Simulation summary

compound & space group & system & theory & result & expt. \\
\hline
tetragonal ZrMnAuIn & No. 99 & +2% (110) biaxial strain & DFT-PBE & length of lattice vector a 3.472 Å; cell parameter along the c axis 6.543 Å; density ρ 9.648 g/cm^3; average nearest-neighbor distance ⟨d$_{NN}$⟩ 2.871 Å; shortest In–neighbor distance in the first coordination shell 2.926 Å; longest In bond length in the first coordination shell 3.472 Å & - \\
tetragonal Ba$_{4}$PbSn$_{5}$O$_{15}$ & No. 123 & - & DFT-r2SCAN & length of lattice vector a 4.125 Å; cell parameter along the c axis 20.62 Å; density ρ 7.526 g/cm^3; average nearest-neighbor distance ⟨d$_{NN}$⟩ 2.229 Å; shortest Ba–neighbor distance in the first coordination shell 2.917 Å; longest Ba bond length in the first coordination shell 2.926 Å & - \\
rhombohedral ordered InGa$_{0.5}$Al$_{0.5}$O$_{3}$ & No. 146 & +0.8% (0001) biaxial strain & DFT-PBE & length of lattice vector a 5.333 Å; cell parameter along the c axis 13.85 Å; density ρ 6.168 g/cm^3; average nearest-neighbor distance ⟨d$_{NN}$⟩ 2.004 Å; shortest Al–neighbor distance in the first coordination shell 1.958 Å; longest Al bond length in the first coordination shell 1.988 Å & - \\
monoclinic ordered GaP$_{0.5}$As$_{0.5}$ & No. 6 & -1.2% (010) biaxial strain & DFT (LDA) & length of lattice vector a 6.656 Å; b-axis lattice constant 3.919 Å; cell parameter along the c axis 9.416 Å; density ρ 4.976 g/cm^3; average nearest-neighbor distance ⟨d$_{NN}$⟩ 2.346 Å; shortest P–neighbor distance in the first coordination shell 2.319 Å & - \\
CdMg5Te6 & C2 & - & DFT (LDA) & length of lattice vector a 7.203 Å; b-axis lattice constant 4.205 Å; cell parameter along the c axis 20.39 Å; density ρ 5.380 g/cm^3; average nearest-neighbor distance ⟨d$_{NN}$⟩ 2.862 Å; ∠(a, c) of the conventional cell 92.63 degrees & - \\
orthorhombic Si$_{7}$C$_{3}$Ge$_{4}$ & No. 44 & - & DFT-PBEsol & length of lattice vector a 3.523 Å; b-axis lattice constant 3.531 Å; cell parameter along the c axis 35.51 Å; density ρ 3.933 g/cm^3; average nearest-neighbor distance ⟨d$_{NN}$⟩ 2.134 Å; shortest Ge–neighbor distance in the first coordination shell 2.302 Å & - \\
monoclinic GaAl$_{2}$AsSb$_{2}$ & No. 6 & - & DFT-PBE & length of lattice vector a 6.033 Å; b-axis lattice constant 4.296 Å; cell parameter along the c axis 12.91 Å; density ρ 4.389 g/cm^3; average nearest-neighbor distance ⟨d$_{NN}$⟩ 2.581 Å; ∠(a, c) of the conventional cell 90.05 degrees & - \\
Ca3Ag3P2As & P-6 & - & DFT-PBE & length of lattice vector a 7.130 Å; cell parameter along the c axis 4.233 Å; density ρ 5.173 g/cm^3; average nearest-neighbor distance ⟨d$_{NN}$⟩ 2.784 Å & - \\
orthorhombic TaCoAl & No. 65 & at p = 1.5 GPa & DFT-PBEsol & length of lattice vector a 3.791 Å; b-axis lattice constant 11.87 Å; cell parameter along the c axis 3.686 Å; density ρ 10.69 g/cm^3; average nearest-neighbor distance ⟨d$_{NN}$⟩ 2.644 Å; shortest Al–neighbor distance in the first coordination shell 2.644 Å & - \\
FeHg2Ga & P42/mnm & - & DFT-PBE & length of lattice vector a 6.347 Å; cell parameter along the c axis 8.003 Å & - \\
cubic ordered Rb$_{0.5}$Li$_{0.5}$TaO$_{3}$ & No. 225 & at p = 2.5 GPa & DFT-PBEsol & length of lattice vector a 7.928 Å; density ρ 7.335 g/cm^3; average nearest-neighbor distance ⟨d$_{NN}$⟩ 2.146 Å & - \\
Ru2RhNi & P2/m & at 5 GPa & DFT-PBEsol & length of lattice vector a 4.492 Å; b-axis lattice constant 2.625 Å; cell parameter along the c axis 4.516 Å; density ρ 12.02 g/cm^3; average nearest-neighbor distance ⟨d$_{NN}$⟩ 2.601 Å; average distance from the Rh site to its 12 nearest neighbors 2.610 Å & - \\
ZrPt3Si3Ge & Pm & +1% biaxial strain in the (001) plane & DFT-PBEsol & length of lattice vector a 5.714 Å; b-axis lattice constant 3.865 Å; cell parameter along the c axis 5.862 Å; density ρ 10.89 g/cm^3; average nearest-neighbor distance ⟨d$_{NN}$⟩ 2.491 Å; shortest Zr–neighbor distance in the first coordination shell 2.651 Å & - \\
monoclinic Sn$_{2}$PtS$_{3}$Se$_{3}$ & No. 8 & - & r2SCAN+rVV10 & length of lattice vector a 19.11 Å; b-axis lattice constant 3.703 Å; cell parameter along the c axis 5.902 Å; density ρ 6.087 g/cm^3; average nearest-neighbor distance ⟨d$_{NN}$⟩ 2.519 Å; ∠(a, c) of the conventional cell 90.06 degrees & - \\
trigonal SnNbMoSe$_{6}$ & No. 156 & at p = 4 GPa & rev-vdW-DF2 & length of lattice vector a 3.515 Å; cell parameter along the c axis 17.57 Å; density ρ 6.899 g/cm^3; average nearest-neighbor distance ⟨d$_{NN}$⟩ 2.610 Å; shortest Sn–neighbor distance in the first coordination shell 2.649 Å; longest Sn bond length in the first coordination shell 2.654 Å & - \\
tetragonal RuCuAl$_{4}$ & No. 123 & +1% (001) biaxial strain & DFT-r2SCAN & length of lattice vector a 4.316 Å; cell parameter along the c axis 5.379 Å; density ρ 4.516 g/cm^3; average nearest-neighbor distance ⟨d$_{NN}$⟩ 2.534 Å; shortest Al–neighbor distance in the first coordination shell 2.530 Å; longest Al bond length in the first coordination shell 3.052 Å & - \\
tetragonal Ba$_{3}$ZrTi$_{2}$O$_{9}$ & No. 99 & at p = 15 GPa & DFT-r2SCAN & length of lattice vector a 3.984 Å; cell parameter along the c axis 11.86 Å; density ρ 6.553 g/cm^3; average nearest-neighbor distance ⟨d$_{NN}$⟩ 2.121 Å & - \\
PbSi3C & C2/m & - & rev-vdW-DF2 & length of lattice vector a 11.18 Å; b-axis lattice constant 3.113 Å; cell parameter along the c axis 11.91 Å; density ρ 5.447 g/cm^3; average nearest-neighbor distance ⟨d$_{NN}$⟩ 2.110 Å; ∠(a, c) of the conventional cell 116.9 degrees & - \\
hexagonal TaWS$_{4}$ & No. 187 & - & PBE+D3(BJ) & length of lattice vector a 3.228 Å; cell parameter along the c axis 12.02 Å; density ρ 7.546 g/cm^3; average nearest-neighbor distance ⟨d$_{NN}$⟩ 2.437 Å; shortest W–neighbor distance in the first coordination shell 2.422 Å; longest W bond length in the first coordination shell 2.422 Å & - \\
tetragonal YOCl & - & - & DFT-PBE & length of lattice vector a 3.909 Å; cell parameter along the c axis 6.757 Å; density ρ 4.515 g/cm^3; average nearest-neighbor distance ⟨d$_{NN}$⟩ 2.531 Å; shortest O–neighbor distance in the first coordination shell 2.251 Å; longest O bond length in the first coordination shell 2.251 Å & a = 3.903, c = 6.597 Å (PbFCl type) \\
Cu2SnS3 & Cc & -2.4% uniaxial strain along [010] & DFT (LDA) & length of lattice vector a 6.593 Å; b-axis lattice constant 11.02 Å; cell parameter along the c axis 6.619 Å; density ρ 5.040 g/cm^3; average nearest-neighbor distance ⟨d$_{NN}$⟩ 2.263 Å; shortest Sn–neighbor distance in the first coordination shell 2.394 Å & Cu2SnS3 (Cc): a = 6.653, b = 11.537, c = 6.665 Å (single crystal, single-crystal X-ray diffraction, on the paper's own axes); unstrained Cu2SnS3 (monoclinic, Cc): density = 4.708 g/cm³ (X-ray density) \\
LaRh3 & R-3m & - & DFT-PBEsol & length of lattice vector a 5.274 Å; cell parameter along the c axis 26.31 Å; density ρ 10.55 g/cm^3; average nearest-neighbor distance ⟨d$_{NN}$⟩ 2.726 Å; shortest La–neighbor distance in the first coordination shell 3.045 Å; longest La bond length in the first coordination shell 3.652 Å & a = 5.326, c = 26.46 Å (PuNi3 type, high-temperature form, X-ray diffraction) \\
TiSnSe$_{4}$ & - & 2D sheet & DFT-PBE & length of lattice vector a 3.647 Å; b-axis lattice constant 6.632 Å; average nearest-neighbor distance ⟨d$_{NN}$⟩ 2.614 Å; thickness d from the bottommost to the topmost atom 3.163 Å; shortest Sn–neighbor distance in the first coordination shell 2.724 Å; longest Sn bond length in the first coordination shell 2.774 Å & - \\
AgCuS & Cmcm & -2.4% biaxial strain in the (010) plane & DFT-PBE & length of lattice vector a 3.878 Å; b-axis lattice constant 6.975 Å; cell parameter along the c axis 8.265 Å; density ρ 6.045 g/cm^3; average nearest-neighbor distance ⟨d$_{NN}$⟩ 2.331 Å; shortest Ag–neighbor distance in the first coordination shell 2.441 Å & AgCuS (Cmcm): a = 4.06, b = 6.66, c = 7.99 Å (diffraction, on the paper's own axes); unstrained AgCuS (stromeyerite, Cmcm): density = 6.26 g/cm³ (from X-ray cell) \\
monoclinic AlB$_{5}$P$_{6}$ & No. 8 & uniaxial strain ∥ [100]: +1.6% & DFT-PBE & length of lattice vector a 5.870 Å; b-axis lattice constant 9.986 Å; cell parameter along the c axis 5.775 Å; density ρ 2.785 g/cm^3; average nearest-neighbor distance ⟨d$_{NN}$⟩ 2.007 Å; shortest P–neighbor distance in the first coordination shell 1.960 Å & - \\
hexagonal Gd$_{3}$Ir$_{6}$GeSi$_{2}$ & No. 194 & - & PBE+U & length of lattice vector a 5.586 Å; cell parameter along the c axis 15.50 Å & - \\
Ta2SSe3 & R3m & +3% biaxial strain in the (0001) plane & PBE+D3(BJ) & length of lattice vector a 6.996 Å; cell parameter along the c axis 18.34 Å; density ρ 8.087 g/cm^3; average nearest-neighbor distance ⟨d$_{NN}$⟩ 2.548 Å; shortest S–neighbor distance in the first coordination shell 2.467 Å; longest S bond length in the first coordination shell 2.472 Å & - \\
monoclinic CoNiSi$_{4}$ & No. 12 & +0.75% (001) biaxial strain & DFT-PBEsol & length of lattice vector a 12.59 Å; b-axis lattice constant 3.797 Å; cell parameter along the c axis 6.501 Å; density ρ 4.997 g/cm^3; average nearest-neighbor distance ⟨d$_{NN}$⟩ 2.298 Å; shortest Si–neighbor distance in the first coordination shell 2.280 Å & - \\
rhombohedral Ge$_{3}$BiGaTe$_{6}$ & No. 160 & -1.2% (0001) biaxial strain & rev-vdW-DF2 & length of lattice vector a 4.145 Å; cell parameter along the c axis 63.33 Å; density ρ 6.672 g/cm^3; average nearest-neighbor distance ⟨d$_{NN}$⟩ 2.883 Å; shortest Ge–neighbor distance in the first coordination shell 2.809 Å; longest Ge bond length in the first coordination shell 3.185 Å & - \\
monoclinic Zr$_{2}$CoNiSi$_{4}$ & No. 6 & +1.5% (001) biaxial strain & DFT-PBEsol & length of lattice vector a 5.265 Å; b-axis lattice constant 3.747 Å; cell parameter along the c axis 6.037 Å; density ρ 5.753 g/cm^3; average nearest-neighbor distance ⟨d$_{NN}$⟩ 2.397 Å; shortest Ni–neighbor distance in the first coordination shell 2.294 Å & - \\
trigonal NiAgIn & No. 156 & uniaxial strain ∥ [1$\bar{1}$00]: +2% & DFT-PBEsol & length of lattice vector a 4.478 Å; cell parameter along the c axis 5.527 Å; density ρ 9.943 g/cm^3; average nearest-neighbor distance ⟨d$_{NN}$⟩ 2.673 Å; shortest Ni–neighbor distance in the first coordination shell 2.660 Å; longest Ni bond length in the first coordination shell 3.356 Å & - \\
La3TiAl2O9 & Cmmm & - & DFT-r2SCAN & length of lattice vector a 5.408 Å; b-axis lattice constant 16.27 Å; cell parameter along the c axis 3.864 Å; density ρ 6.472 g/cm^3; average nearest-neighbor distance ⟨d$_{NN}$⟩ 2.041 Å; shortest Ti–neighbor distance in the first coordination shell 1.932 Å & - \\